{"compound": "CH₃NH₃TlGe₂Br₆", "space_group": "R3", "method": "r²SCAN+rVV10", "V/N [Å^3/atom]": 21.0}
{"compound": "(AsH3)(H2S)3(As4S4)4", "space_group": "P1", "method": "r²SCAN+rVV10", "V/N [Å^3/atom]": 22.2}
{"compound": "ZnSe", "space_group": "P-3m1", "method": "r²SCAN+rVV10", "V/N [Å^3/atom]": 33.4, "experiment": "ZnSe (F-43m): volume 22.55 Å³/atom (diffraction)"}
{"compound": "Nb5Si3", "space_group": "P63/mcm", "method": "r²SCAN", "V/N [Å^3/atom]": 16.2, "experiment": "Nb5Si3 (I4/mcm): volume 16.03 Å³/atom (diffraction)"}
{"compound": "CaHf₂SnS₆", "space_group": "Pmc2₁", "method": "r²SCAN+rVV10", "V/N [Å^3/atom]": 23.1}
{"compound": "TiNb₂Co₂NiSi₃", "space_group": "Pnma", "method": "r²SCAN", "V/N [Å^3/atom]": 13.1}
{"compound": "Hf₄Te₃", "space_group": "I4/mmm", "method": "r²SCAN+rVV10", "V/N [Å^3/atom]": 23.4}
{"compound": "Mg₂Ti₂N", "space_group": "P3̄m1", "method": "r²SCAN", "V/N [Å^3/atom]": 16.0}
{"compound": "RbMo₃O₉", "space_group": "C2", "method": "HSE06", "V/N [Å^3/atom]": 19.7}
{"compound": "CsRbAg₂PdTe₃", "space_group": "Cmce", "method": "r²SCAN+rVV10", "V/N [Å^3/atom]": 30.6}
{"compound": "Ti₆NbV₇S₂₆", "space_group": "P3̄", "method": "r²SCAN", "V/N [Å^3/atom]": 18.9}
{"compound": "ScZrTe4", "space_group": "P2/m", "method": "r²SCAN+rVV10", "V/N [Å^3/atom]": 30.6}
{"compound": "AgCuO₂", "space_group": "C2/m", "method": "r²SCAN", "V/N [Å^3/atom]": 12.0, "experiment": "AgCuO2 (R-3m): volume 12.39 Å³/atom (diffraction)"}
{"compound": "TaO2F", "space_group": "P3121", "method": "HSE06", "V/N [Å^3/atom]": 15.0}
{"compound": "PdPtInPb", "space_group": "Cmcm", "method": "r²SCAN", "V/N [Å^3/atom]": 19.7}
{"compound": "Ti2Nb3O7(PO4)3", "space_group": "P2/c", "method": "r²SCAN", "V/N [Å^3/atom]": 11.5}